Computed values

compound, symmetry, system, method, remark, result, experiment
cubic HfO2, Fm-3m, -, DFT (LDA), -, volume 10.3 A^3/atom, volume 11.15 Å³/atom (diffraction)
TaWMo4P6, #25, (010)-plane biaxial strain: +0.8%, DFT-PBEsol, -, volume 14.5 A^3/atom, -
InYAl2N4, #156, -, DFT-PBE, -, Debye temperature from elastic constants 432.9 K, -
Al6P5As, #156, (0001)-plane biaxial strain: -1%, DFT-PBEsol, -, static relative permittivity 10.6, -
WVO4, #65, -, DFT-PBE, -, ΔEf -2.14 eV per atom, -
wurtzite InP, -, -, SevenNet-l3i5 (machine-learned potential), -, bulk modulus B0 60 GPa, "InP (zincblende, F-43m): bulk modulus 71.1 GPa (300 K, derived from measured elastic constants, ultrasonic wave velocity)"
Sr3MgO4, #123, in the Ca3MgO4 lattice, HSE03, -, computed energy gap 3.88 eV, -
WMoS4, R3m, -, GFN1-xTB (tight binding), doubtful: it relaxed to a cell whose proportions differ from the given one's by over 8%, volume 17.2 A^3/atom, -
ordered Sr0.75Ca0.25F2, #221, -, PET-MAD-S 1.6 (machine-learned potential), -, volume 15.5 A^3/atom, -
CsCl-type FeAl, -, "(001)-plane biaxial strain: +2.4%, cell clamped out of plane", CHGNet 0.3.0 (machine-learned potential), -, lowest optical-branch frequency at the BZ center (negative for an imaginary mode) 237.6 1/cm, -
LaYFe2O6, P4/mmm, -, DFT-PBEsol, -, electronic DOS in a window of about ±0.2 eV centered on the Fermi energy 0.494 states/eV per atom; spin polarization ratio near the Fermi energy -63.66 %; largest local spin magnetic moment μ_spin 2.562 μ_B, -
ordered Sn0.5Ge0.5Se1.25S0.75, -, "sheet, biaxial strain ε∥ = +1.2%", GLLB-SC, -, CBM effective mass 0.38 m0, -
K3Re2OBr10, #139, "-3% strain along [001], no Poisson relaxation", DFT-PBE, -, net spin moment 0.18 μB/atom, -
Sn, #194, -, DFT-PBEsol, without LO-TO splitting, top zone-centre optical mode 188 1/cm, "Sn (β-Sn, I41/amd): highest zone-centre phonon 132.5 cm⁻¹ (Γ5 mode, neutron scattering)"
Ba2RuNbO6, #123, "(001)-plane biaxial strain: +3%, cell clamped out of plane", DFT-PBE, -, mean nearest-neighbour distance 2.210 angstrom; min. O–1NN distance 1.961 angstrom; first-shell O bond distance (max.) 2.112 angstrom, -
Al3PAsSb, P3m1, -, PET-OMat-S (machine-learned potential), -, volume 24.7 A^3/atom, -
Hf2WSiO8, #160, -, DFT-r2SCAN, -, theoretical density 3.790 g/cm3; mean nearest-neighbour distance 1.777 angstrom; unit cell dimension a 5.899 angstrom; c 30.39 angstrom; mean distance between the hafnium site and the 4 closest atoms 1.938 angstrom, -
AgGaSSe, P-6m2, -, PBE+D3(BJ), -, ΔEf -0.11 eV per atom, -
ordered In0.4Ga0.4Al0.2N, #20, -, AM05, -, hole effective mass (harmonic mean over directions) 0.282 m0, -
ordered HgS0.25Se0.5Te0.25, #156, in the Cd4SSe2Te lattice, PET-MAD-S 1.6 (machine-learned potential), -, GH 12.25 GPa; isotropic Young's modulus in the Voigt–Reuss–Hill (VRH) scheme 34.05 GPa; elastic tensor component C11 68.34 GPa; elastic tensor component C12 45.33 GPa; elastic tensor component C13 38.72 GPa; elastic tensor component C33 81.79 GPa, -
Heusler AuAgZn2, -, -, LAK, -, electronic DOS in a window of about ±0.2 eV centered on the Fermi energy 0.231 states/eV per atom; average vF 14.71 10⁵ m/s, -
ordered In0.5Ga0.5P, #166, -, DFT-r2SCAN, -, volume 18.7 A^3/atom, -
Ti3CN2, #12, "(001)-plane biaxial strain: -3%, cell clamped out of plane", DFT-PBEsol, -, electronic DOS in a window of about ±0.4 eV centered on the Fermi energy 0.322 states/eV per atom; total energy per atom referenced to zero strain 40.50 meV/atom; average of the two in-plane principal stresses (tension taken as positive) -24.07 GPa, -
ordered In0.375Ga0.625Se, -, "sheet, biaxial strain ε∥ = +2%", DFT-PBE, -, CBM depth below vacuum 4.13 eV, -
BiSbSe3, -, sheet, DFT-r2SCAN, doubtful, CBM depth below vacuum 4.94 eV, -
MgAl2ZrO6, #123, -, PBE0@PBE, -, computed lowest direct bandgap 5.402 eV, -
ordered Zr0.25Ti0.75O2, #6, -, DFT-HSE06, -, computed lowest direct bandgap 4.612 eV, -
pyrite-type RuS2, Pa-3, -1.5% biaxial strain in the (001) plane, DFT-r2SCAN, -, total energy per atom referenced to zero strain 10.78 meV/atom; average of the two in-plane principal stresses (tension taken as positive) -7.707 GPa, -
RuNiCu, I4mm, -, MACE-MPA-0 (machine-learned potential), without LO-TO splitting, top zone-centre optical mode 216 1/cm, -
MoTi3NbN5, #107, -, PET-OMat-S (machine-learned potential), without LO-TO splitting, top zone-centre optical mode 620 1/cm, -
Ti2TaCo3, #8, "ε_[001] = -2.4%, uniaxial", DFT-PBEsol, -, volume 13.1 A^3/atom, -
Cr2Se3, #148, -, DFT (LDA), -, volume 17.9 A^3/atom, volume 19.49 Å³/atom (diffraction)